DFT results

Within Stillinger-Weber (force field), CdZn4SeTe4 in R3m is found to have a bulk modulus of 54 GPa.
Within r²SCAN, B2 GdCu is found to have a volume of 21.2 Å³/atom. Experimentally, it has a volume of 21.47 Å³/atom (diffraction).